| Formula | Symmetry | System | observed | Theory | Remark | Result |
|---|---|---|---|---|---|---|
| Sr<sub>2</sub>HfZrO<sub>6</sub> | P4/mcc | - | - | DFT (PBEsol) | - | highest Γ-point phonon frequency of the simulation cell 807.3 1/cm; relative energy vs. I4/m ordering 0.212 meV per atom |
| WMoO<sub>6</sub> | Fm-3m | - | - | PET-OMat-S (machine-learned potential) | - | B<sub>0</sub> 205 GPa |
| Sc<sub>2</sub>InHf<sub>2</sub>N<sub>5</sub> | R-3m | - | - | DFT (PBE) | - | unit cell dimension a 3.236 Å; lattice constant c 43.41 Å; mass per unit volume 7.992 g/cm^3; nearest-neighbor distance averaged over all atoms 2.270 Å; shortest bond length from Sc to its first coordination sphere 2.269 Å; maximum distance from Sc to its first-shell neighbors 2.275 Å |
| Ru<sub>3</sub>Co<sub>5</sub> | Pmm2 | -3% biaxial strain parallel to (010) | - | DFT-LDA | - | unit cell dimension a 3.413 Å; unit-cell parameter b 5.145 Å; lattice constant c 4.833 Å; mass per unit volume 11.70 g/cm^3; nearest-neighbor distance averaged over all atoms 2.346 Å; shortest bond length from Co to its first coordination sphere 2.318 Å |
| LaYO<sub>3</sub> | P3m1 | - | - | DFT (PBEsol) | doubtful | directional harmonic mean hole mass ⟨1/m<sub>h</sub>*⟩⁻¹ 1.134 m0 |
| InScO<sub>3</sub> | R32 | - | - | vdW-DF-cx | doubtful: it includes the strain energy of another functional's geometry | E<sub>form</sub> -2.71 eV/atom |
| Sn<sub>2</sub>GaNbO<sub>6</sub> | P4/mmm | - | - | DFT (PBE) | doubtful | electron effective mass 0.42 m0 |
| Cs2LiVS4 | Fddd | +1.2% uniaxial strain along [010] | - | DFT (PBEsol) | - | electron effective mass 1.51 m0 |
| In<sub>2</sub>Ga<sub>2</sub>P<sub>3</sub>F<sub>3</sub> | R3 | - | - | DFT (PBE) | doubtful: it includes the strain energy of another functional's geometry | E<sub>form</sub> -0.89 eV/atom |
| In<sub>4</sub>Se<sub>3</sub>S | R3m | - | - | PBEsol+D3 | - | computed bandgap 0.31 eV |
| Fe<sub>2</sub>PtCo<sub>9</sub> | P4/mmm | - | - | MACE-MPA-0 (machine-learned potential) | - | lowest zone-centre optic mode frequency (negative when imaginary) 87.31 1/cm |
| RuRhNiAl<sub>3</sub> | P4mm | - | - | MACE-MPA-0 (machine-learned potential) | - | lowest zone-centre optic mode frequency (negative when imaginary) 110.4 1/cm |
| Cr<sub>3</sub>B<sub>4</sub> | Immm | +1.5% biaxial strain parallel to (100) | - | PET-MAD-S 1.6 (machine-learned potential) | - | energy relative to the unstrained structure 6.720 meV per atom; mean in-plane normal stress in the tension-positive convention 9.192 GPa |
| PdP<sub>2</sub> | C2/c | +1% biaxial strain parallel to (001) | unstrained PdP2 (NiP2 type, C2/c): density = 5.631 g/cm³ (calculated from the unit cell) | DFT (PBEsol) | - | unit cell dimension a 6.846 Å; unit-cell parameter b 5.904 Å; lattice constant c 5.833 Å; mass per unit volume 5.627 g/cm^3; nearest-neighbor distance averaged over all atoms 2.256 Å; shortest bond length from Pd to its first coordination sphere 2.334 Å |
| half-Heusler MnPtSn | F-43m | +1% biaxial strain in the (111) plane | unstrained MnPtSn (F-43m): volume = 20.48 Å³/atom (diffraction) | SevenNet-0 (machine-learned potential) | - | V/N 20.2 Å³ per atom |
| TaP | I4<sub>1</sub>md | -0.8% axial strain in the [100] direction | - | DFT (PBEsol) | - | V/N 15.4 Å³ per atom |